Crystal	Space group	Case	Method	Remark	Result	experimental value
Mg₃P₂ (magnesium phosphide)	#164	-	WC	-	mean atomic volume 19.3 Å³/atom	Mg3P2 (Pn-3m): volume = 20.75 Å³/atom (diffraction)
Hg₂ZnTe₃	#5	biaxial ε_∥ = -1%, (001) plane	DFT-PBE	-	cell parameter a 7.443 Å; c-axis length 10.43 Å; ρ 7.487 g cm⁻³; average nearest-neighbour interatomic distance 2.708 Å; minimum first-shell distance around Zn 2.678 Å; d_max from Zn to its first coordination shell 2.755 Å	-
Sc2Te2Se	I-4m2	-	DFT-PBE	-	lowest ω_opt(Γ) (< 0 if imaginary) -38.74 cm⁻¹	-
Zr4S7Se	P3m1	-	PET-MAD-S 1.6+D3(BJ) (machine-learned potential)	-	G_H 25.29 GPa; VRH-averaged elastic modulus E 62.40 GPa; elastic stiffness coefficient c11 136.3 GPa; elastic stiffness coefficient c12 25.53 GPa; elastic stiffness coefficient c13 11.00 GPa; elastic stiffness coefficient c33 42.32 GPa	-
Pb₃SnTi₂O₉	#99	-	PBEsol+U	-	calculated E_g^dir 2.217 eV	-
Li2MgSi2O6	R-3	at 3 GPa	DFT-PBE	-	mean atomic volume 9.9 Å³/atom	-
B2 NiAl	Pm-3m	-1.6% uniaxial strain along [001]	EAM (force field)	-	lowest ω_opt(Γ) (< 0 if imaginary) 322.9 cm⁻¹	-
NbO₂ (niobium dioxide)	#141	biaxial ε_∥ = -1%, (001) plane	DFT-PBE	-	mean density of states in a window of roughly ±0.2 eV centred on E_F 0.245 states/eV per atom; ΔE vs. the undeformed cell 5.380 meV/atom; mean biaxial stress (tension positive) -7.140 GPa	-
V₂Se₈I	#97	in the unit cell of Ta₂Se₈I	TPSS	-	calculated electronic band gap 0.00 eV	-
Mg₄ZnO₅	#87	-	DFT-PBEsol	-	mean atomic volume 9.4 Å³/atom	-
SnGeSi₂O₈	#71	uniaxial [100] strain of +2%, laterally clamped	DFT (r2SCAN)	-	average electron effective mass 0.31 m₀	-
NbVZn₆	#123	biaxial ε_∥ = -1.5%, (001) plane	DFT-PBE	-	cell parameter a 3.825 Å; c-axis length 7.846 Å; ρ 7.754 g cm⁻³; average nearest-neighbour interatomic distance 2.700 Å; minimum first-shell distance around V 2.698 Å; d_max from V to its first coordination shell 2.705 Å	-
AlNO4	P3121	-	DFT-PBEsol	doubtful	harmonic average of the effective mass of holes over crystal directions 5.735 m₀	-
PbFe₂SnO₆	#123	-	MACE-MPA-0 (machine-learned potential)	-	elastic stiffness coefficient c44 30.11 GPa	-
HfSnS₂Te₂	#156	(0001) in-plane biaxial strain of +1%, no out-of-plane cell relaxation	PBE+D3(BJ)	-	average nearest-neighbour interatomic distance 2.699 Å; minimum first-shell distance around Hf 2.548 Å; d_max from Hf to its first coordination shell 2.548 Å	-
β-silicon nitride	-	biaxial ε_∥ = +0.5%, (0001) plane	HSE06@PBE	-	calculated electronic band gap 5.80 eV	unstrained Si3N4 (amorphous): band gap = 5.0 eV (stoichiometric)
cristobalite-type boron phosphate	#82	biaxial ε_∥ = -0.8%, (001) plane	MACE-MPA-0+D3(BJ) (machine-learned potential)	-	ΔE vs. the undeformed cell 0.294 meV/atom; mean biaxial stress (tension positive) -0.575 GPa	-
WMoS₄	-	2D sheet, in-plane uniaxial ε = +1.5%, ⊥ shortest lattice translation	DFT-PBE	-	cell parameter a 3.179 Å; unit-cell edge length b 5.611 Å; average nearest-neighbour interatomic distance 2.418 Å; height difference Δz between the highest and lowest atoms 3.121 Å; minimum first-shell distance around S 2.416 Å; d_max from S to its first coordination shell 2.437 Å	-
Hf3TiO8	P-43m	-	revTPSS	-	calculated electronic band gap 3.47 eV	-
Li8HfO6	R-3	+1.6% biaxial strain in the (0001) plane, other dimensions held	DFT-PBEsol	-	average nearest-neighbour interatomic distance 1.951 Å; minimum first-shell distance around O 1.906 Å; d_max from O to its first coordination shell 2.440 Å	-
InGaAsSb	#25	-	PET-MAD-S 1.6 (machine-learned potential)	-	mean atomic volume 28.6 Å³/atom	-
WMoO₆	#25	+1.5% uniaxial deformation along [100]	DFT-PBEsol	-	calculated electronic band gap 0.15 eV	-
Mo₂Se₃Te	#156	-	GW (G₀W₀@LDA)	-	calculated electronic band gap 0.90 eV	Mo2Se3Te (alloy, P63/mmc): optical gap = 1.42 eV (1 layer, photoluminescence peak)
gamma-triphosphorus pentanitride	-	biaxial ε_∥ = -1.2%, (001) plane	PBEsol+D3(BJ)	-	ΔE vs. the undeformed cell 4.719 meV/atom; mean biaxial stress (tension positive) -7.115 GPa	-
MnCoB	Fmmm	-	DFT-PBE	-	enthalpy of formation -0.31 eV atom⁻¹	-
CuAu-ordered Ga₂PAs	-	uniaxial [001] strain of +1%, laterally clamped	HSE06@PBE	-	calculated electronic band gap 1.83 eV	unstrained Ga2PAs (alloy, F-43m): band gap = 2.0 eV (300 K)
TiVWGe6	P2	-	DFT (r2SCAN)	doubtful: it includes the strain energy of another functional's geometry	enthalpy of formation -0.12 eV atom⁻¹	-
ScInGeS	#156	-	PBE+D3(BJ)	without LO-TO splitting	highest optical phonon frequency at Γ 283 cm⁻¹	-
Ti (titanium)	#191	-	PET-MAD-S 1.6 (machine-learned potential)	-	elastic stiffness coefficient c44 50.24 GPa; polycrystalline Poisson's ratio ν (Hill average) 0.271; polycrystalline longitudinal sound velocity 6.193 km/s; polycrystalline transverse sound velocity 3.472 km/s; Θ_D (elastic) 446.3 K	C44 = 70.5 GPa (300 K, measured polycrystal stiffness); Ti (P63/mmc): Poisson's ratio = 0.321 (isotropic), longitudinal speed of sound = 6.07 km/s (polycrystal, 295 K), transverse speed of sound = 3.1 km/s (iodide titanium crystal bar), Debye temperature = 430 K (approximate value)
InScAl₂O₆	#14	biaxial ε_∥ = +0.5%, (001) plane	PET-MAD-S 1.6 (machine-learned potential)	without LO-TO splitting	highest optical phonon frequency at Γ 805 cm⁻¹	-
PdGe (palladium monogermanide)	#119	-	PET-OMat-S (machine-learned potential)	-	mean atomic volume 17.5 Å³/atom	PdGe (Pnma): volume = 15.75 Å³/atom (diffraction)
Hf3ZrS8	P-42m	-	DFT-PBEsol	without LO-TO splitting	highest optical phonon frequency at Γ 386 cm⁻¹	-